DFT results

1. hcp Ru (space group P6_3/mmc, No. 194): PBEsol D(E) averaged from about 0.2 eV below to about 0.2 eV above E_F 0.833 states/eV per atom
2. zinc-blende InP (space group F-43m, No. 216): MACE-MPA-0 (machine-learned potential) formation energy from the elements -0.2 eV/atom; vs experimental value: formation enthalpy = -88.7 kJ/mol, or -0.46 eV/atom (298 K)
3. Zn2CdSb2P4 (space group P-42m), Ga substituting for Cd, 1 in 4: PBE cell parameter a 6.011 angstrom, lattice constant c 6.212 angstrom, average nearest-neighbor distance at the 4-coordinate dopant site 2.542 angstrom, volumetric strain based on volume per atom -0.284 %
4. BaN2 (space group C2/c), C substituting for N, 1 in 16: r2SCAN cell parameter a 7.207 angstrom, lattice constant b 4.434 angstrom, lattice constant c 7.285 angstrom, average distance from the dopant site to its nearest neighbor 1.191 angstrom, volumetric strain based on volume per atom 1.504 %
5. SnP (space group I4mm), (110) surface, 8.1 Å film: PBEsol work function 4.4 eV
6. ordered Sn0.5Ge0.5SSe (space group P2/m, No. 10): HSE03 (remark: doubtful: the step to a band edge, which was taken from another method's bands, may not hold here) calculated energy gap 0.6 eV
7. ordered NiGe0.5Si0.5 (space group Pmm2, No. 25): PBEsol (remark: doubtful: it includes the strain energy of another functional's geometry) formation energy from the elements -0.4 eV/atom
8. AuCo (space group P4/mmm, No. 123): PBEsol (remark: doubtful: the cell and its end members may not have kept one structure) ΔE_mix vs. Fm-3m Au and Fm-3m Co 252.4 meV atom⁻¹
9. VMn (space group Pm-3m), (110) surface, 8.0 Å film: LDA (remark: doubtful) average nearest-neighbor distance 2.374 angstrom, slab thickness between the outermost nuclei 5.956 angstrom, shortest interatomic distance d_min 2.318 angstrom
10. SnPb3 (0001) surface (space group P6_3/mmc, No. 194), 8.5 Å thick film: PW91 work function 3.9 eV
11. ordered YSc1.5In1.5N4 (space group Cmm2, No. 35): PBE (remark: doubtful) mean high-frequency relative permittivity 9.641
12. GeCrTe3 (space group R-3), sheet, 2 layers: LDA highest spin moment of any atom 3.038 Bohr magnetons
13. ordered Ta0.5Nb0.5W2.5Mo0.5 (space group R3m, No. 160), neutral Va(W) (next to 1 Mo, 1 Nb, 3 Ta and 9 W), 32 atoms/cell: LAK D(E) averaged from about 0.4 eV below to about 0.4 eV above E_F 0.511 states/eV per atom
14. NiAs-type CrTe (space group P63/mmc), (10-10) surface, 14.0 Å film: r2SCAN work function 4.6 eV
15. Cu2SrSb2 (100) surface (space group P4/nmm, No. 129), 9.1 Å thick film: PBEsol γ_surf 0.7 J m⁻²
16. AlCsO2 (space group Fd-3m, No. 227), neutral Al(i), 32-atom cell, μ_i = μ_i(pure element): PBE ΔE_f 6.0 eV
17. ReMoS4 (space group Pm, No. 6): PBE+D3(BJ) D(E) averaged from about 0.2 eV below to about 0.2 eV above E_F 0.463 states/eV per atom, Hill-averaged shear modulus G_H 38.93 GPa, Young's modulus E in the Hill approximation 94.91 GPa
18. NbWO4 (space group Cm): PBE (remark: doubtful: it includes the strain energy of another functional's geometry) formation energy from the elements -2.0 eV/atom
19. SrCaH4 (space group Pmc21), (010) surface, 20.8 Å film: SCAN (remark: doubtful: it includes the strain energy of another functional's geometry) γ_surf 0.7 J m⁻²
20. In2AlN3 (space group P3m1), C substituting for N (site 1 of 6), 16.7% C: HSE06 (remark: doubtful) net spin magnetic moment per cell 0.360 Bohr magnetons, highest spin moment of any atom 0.119 Bohr magnetons
21. ordered LaGa0.5Al0.5O3 (100) surface (space group I4/m, No. 87), 5.4 Å thick film: PBEsol ionization potential (IP) 5.8 eV
22. Co2LaAs2 (space group I4/mmm, No. 139): PBE magnetic moment 0.3 μ_B/atom; vs experimental value: saturation moment per atom = 0.2 μB (single crystal, 2 K, magnetization against field)
23. PAsO4 (space group Pnma): r²SCAN+D3(BJ) calculated energy gap 5.4 eV
24. Hf4Zr4SiCN6 (space group P2/m): MACE-MPA-0 (machine-learned potential) formation energy from the elements -1.4 eV/atom
25. rock-salt InAs (space group Fm-3m), (001) surface, 11.5 Å film: PBE γ_surf 0.3 J m⁻²; vs experimental value: InAs (F-43m): surface energy = 0.43 J/m² (single crystal, (110) face, indentation)
26. Ga3Fe (001) surface (space group P4_2/mnm, No. 136), 9.7 Å thick film: PBEsol (remark: doubtful) work function 4.5 eV
27. Mg6As3P (space group R-3m): PW91 formation energy from the elements -0.5 eV/atom
28. ordered Hf0.4Zr0.6N (010) surface (space group Immm, No. 71), 9.1 Å thick film: PBE calculated energy gap 0.0 eV
29. ZrHfLa2O7 (space group Imma, No. 74): PBE polycrystalline P-wave velocity 6.298 km s⁻¹, transverse sound velocity v_t of the polycrystalline aggregate 3.522 km s⁻¹, θ_D^el 478.8 K
30. Co2VSi6 (space group P-3m1, No. 164): LDA D(E) averaged from about 0.4 eV below to about 0.4 eV above E_F 0.434 states/eV per atom
31. GaAl2In3P3As3 (space group P31m, No. 157): PBE volume per atom 25 Å³ per atom
32. SnGeSi (space group Cm, No. 8): PET-OMat-S (machine-learned potential) volume per atom 26 Å³ per atom